DFT results

orthorhombic Hf<sub>2</sub>BiKO<sub>6</sub> [Amm2] | DFT (PBEsol) | E<sub>form</sub> -2.74 eV per atom
hexagonal ordered W<sub>0.5</sub>Mo<sub>0.5</sub>SeTe [P-6m2] | DFT (PBE) | calculated band gap E<sub>g</sub> 0.41 eV
K2NiF4-type Ca<sub>2</sub>SiO<sub>4</sub>, +2% equibiaxial strain in (110), other strain components zero | DFT (PBEsol) (remark: without LO-TO splitting) | highest-frequency Γ mode without LO–TO splitting 709 1/cm
monoclinic CdLi<sub>3</sub>Na<sub>3</sub>Br<sub>8</sub> [C2/m], +1.5% biaxial strain parallel to (100) | DFT (PBEsol) | E(ε) − E(0) 1.376 meV per atom | mean in-plane normal stress in the tension-positive convention 0.582 GPa
tetragonal RuO<sub>2</sub> [P4<sub>2</sub>/mnm], uniaxial strain ε = -0.5% along [001] | PET-MAD-S 1.6 (machine-learned potential) | volume 10.4 Å³ per atom [experimental value: unstrained RuO2 (P42/mnm): volume 10.45 Å³/atom (diffraction)]
monoclinic CdSiO<sub>3</sub> [C2/m], -1.5% biaxial strain parallel to (100) | DFT (PBE) | mean in-plane normal stress in the tension-positive convention -3.702 GPa
PtSnS<sub>4</sub>, nanosheet, using the SnPtSe<sub>4</sub> cell parameters | DFT (PBE) | calculated minimum direct energy gap 1.715 eV
trigonal GaBPSb [P3m1] | DFT (LDA) | electron effective mass m* 0.36 m0
K4AgAuBi2 [C2/m], -1% biaxial strain in the (100) plane | DFT (PBE) | volume 36.2 Å³ per atom
cubic InTlK<sub>2</sub> [F-43m], uniaxial strain ε = -2.4% along [110] | DFT (PBE) | calculated density 4.829 g/cm³ | nearest-neighbor distance averaged over all atoms 3.489 Å | smallest first-neighbour distance of potassium 3.520 Å | longest K–neighbour distance in the first coordination sphere 3.563 Å | mean lateral strain ε<sub>lat</sub> 0.819 %
tetragonal AlCoRuNb [P4mm] | DFT (r2SCAN) | mean density of states in a window of roughly ±0.2 eV centred on E<sub>F</sub> 0.666 states/eV per atom | average Fermi velocity 3.052 10⁵ m/s
trigonal TlAlPt<sub>4</sub>P<sub>3</sub>I<sub>3</sub> [P3m1], uniaxial strain ε = -3% along [0001] | DFT (PBE) | mean density of states in a window of roughly ±0.4 eV centred on E<sub>F</sub> 0.410 states/eV per atom
rhombohedral SnZnBr<sub>6</sub> [R-3] | PET-OMat-S (machine-learned potential) (remark: without LO-TO splitting) | highest-frequency Γ mode without LO–TO splitting 179 1/cm
trigonal TaHfCN [P3m1], ordered P3m1 structure with 62% unlike-atom pairs | DFT (PBE) (remark: doubtful: it includes the strain energy of another functional's geometry) | energy measured from that of the P3m1 ordering with an unlike-pair fraction of 25% -6.157 meV per atom
orthorhombic Ni<sub>3</sub>Co<sub>3</sub>Fe<sub>2</sub> [Fmmm] | DFT (r2SCAN) | E<sub>form</sub> -0.08 eV per atom
triclinic ordered Sn<sub>0.125</sub>Ge<sub>0.125</sub>Si<sub>0.75</sub> [P1], ordered P1 structure with 56% unlike-atom pairs | revTPSS (remark: doubtful: it includes the strain energy of another functional's geometry) | E<sub>form</sub> 0.09 eV per atom
monoclinic InSc<sub>4</sub>Y<sub>3</sub>N<sub>8</sub> [Pm], at 1.5 gigapascals | LAK | calculated band gap E<sub>g</sub> 1.08 eV
trigonal Ga<sub>3</sub>ScO<sub>6</sub> [P-3m1], using the ScIn<sub>3</sub>O<sub>6</sub> cell parameters | DFT (LDA) | calculated band gap E<sub>g</sub> 0.60 eV
monoclinic NbLuO<sub>4</sub> [P2/c], +0.75% biaxial strain parallel to (001) | DFT (r2SCAN) | longest O–neighbour distance in the first coordination sphere 1.965 Å | perpendicular strain ε<sub>⊥</sub> along the (001) normal -0.551 %
SnZr<sub>3</sub>S<sub>8</sub>, nanosheet | DFT (r2SCAN) | E<sub>vac</sub> − E<sub>VBM</sub> 6.81 eV
2H-WSe<sub>2</sub>, -2% biaxial strain parallel to (0001) | GW (G₀W₀@PBE) | calculated band gap E<sub>g</sub> 1.26 eV [experimental value: unstrained WSe2 (layer-type, P63/mmc): band gap 1.2 eV]
α-B<sub>6</sub>O | DFT (PBEsol) | volume 7.3 Å³ per atom [experimental value: volume 7.37 Å³/atom (diffraction)]
monoclinic SnZrGe<sub>2</sub>O<sub>8</sub> [P2/m] | SevenNet-0 (machine-learned potential) | bulk modulus K 196 GPa
orthorhombic ordered Mg<sub>0.5</sub>Zn<sub>0.5</sub>O [Pmn2<sub>1</sub>] | rigid-ion Morse (force field) | wavenumber of the lowest-lying optical phonon at the Brillouin zone centre (negative if imaginary) 71.68 1/cm
rhombohedral Sn<sub>5</sub>V<sub>6</sub>La [R-3m] | DFT (PBE) | volume 19.0 Å³ per atom
trigonal ordered Hf<sub>0.5</sub>Zr<sub>0.5</sub>S<sub>1.5</sub>Se<sub>0.5</sub> [P3m1], uniaxial strain ε = +1% along [0001] | PBE+D3(BJ) | harmonic mean of the directional hole effective masses 0.292 m0 | E(ε) − E(0) 0.228 meV per atom | uniaxial stress (tension positive) 0.412 GPa
tetragonal CrZrRuN<sub>3</sub> [I4mm], using the HfZrCrN<sub>3</sub> cell parameters | hybrid DFT (HSE06) | calculated band gap E<sub>g</sub> 0.00 eV
TiMoCN [P3m1], +1% uniaxial strain along [1-100], other dimensions held | CHGNet 0.3.0 (machine-learned potential) | E(ε) − E(0) 0.232 meV per atom | uniaxial stress (tension positive) 2.483 GPa
β-FeB [Pnma], FM ordering | revPBE | mean density of states in a window of roughly ±0.2 eV centred on E<sub>F</sub> 0.838 states/eV per atom | spin polarization near E<sub>F</sub> -52.15 % | maximum local spin moment 1.445 Bohr magnetons [experimental value: FeB (Pnma): ordered moment 1.1 μB (for Fe, 4 K, magnetisation)]
orthorhombic NbVO<sub>4</sub> [Cmmm] | DFT (PBE) (remark: doubtful: it includes the strain energy of another functional's geometry) | E<sub>form</sub> -2.52 eV per atom
tetragonal TaHfC<sub>2</sub> [P4/mmm] | PET-OMat-S (machine-learned potential) (remark: without LO-TO splitting) | highest-frequency Γ mode without LO–TO splitting 625 1/cm
Ta6C2N [P312], +1.5% biaxial strain in the (0001) plane | DFT (PBE) | a 5.460 Å | lattice parameter c 4.888 Å | calculated density 14.79 g/cm³ | nearest-neighbor distance averaged over all atoms 2.190 Å | smallest first-neighbour distance of tantalum 2.188 Å | longest Ta–neighbour distance in the first coordination sphere 2.200 Å